Within PET-MAD-S 1.6 (machine-learned potential), double perovskite Cs2CuBiCl6 is found to have an average volume per atom of 28.9 Å3/atom.
SmLa in R-3m, No. 166 (-0.75% uniaxial strain along [1-100]) was studied in PET-OMat-S (machine-learned potential), where its average volume per atom equals 35.3 Å3/atom.
HfZrSe4 in C2/m (+1.5% biaxial strain in the (100) plane) was studied in rev-vdW-DF2, where its average volume per atom equals 26.0 Å3/atom.
When unstrained Cd0.5Hg0.5O (C2/m) is measured, the volume is 15.04 Å³/atom (diffraction). ordered Cd0.5Hg0.5O in P4/mmm, No. 123 (+2.4% biaxial strain in the (001) plane) was studied in MACE-MPA-0 (machine-learned potential), where its average volume per atom equals 14.6 Å3/atom.
SnGeSiO6 in P2 was studied in GGA-PBEsol, where its average volume per atom equals 17.3 Å3/atom.
When Sn (I41/amd) is measured, the volume is 27.06 Å³/atom (298 K, diffraction). Within GGA-PBEsol, tin in P6_3/mmc, No. 194 is found to have an average volume per atom of 34.9 Å3/atom.
Within GGA-PBEsol, TiW2NbC4 in Pmm2, No. 25 (at 10 GPa) is found to have an average volume per atom of 10.3 Å3/atom.
Nb3Co2Ni2Si5 in Pmm2, No. 25 was studied in GGA-PBE, where its average volume per atom equals 14.7 Å3/atom.
ordered GaSb0.25As0.75 in P-43m, No. 215 was studied in RPBE+D3, where its average volume per atom equals 25.1 Å3/atom.
Within PET-OMat-S+D3(BJ) (machine-learned potential), ordered Sc0.6Al0.4N in R-3m, No. 166 is found to have an average volume per atom of 10.0 Å3/atom.
TaNb4CrN6 in P3m1 (+1.6% uniaxial strain along [11-20]) was studied in PET-MAD-S 1.6 (machine-learned potential), where its average volume per atom equals 10.6 Å3/atom.
In experiments on MgTiO3 (R-3), the volume is 10.26 Å³/atom (diffraction). Within MACE-MPA-0 (machine-learned potential), magnesium titanate in P4mm, No. 99 is found to have an average volume per atom of 13.1 Å3/atom.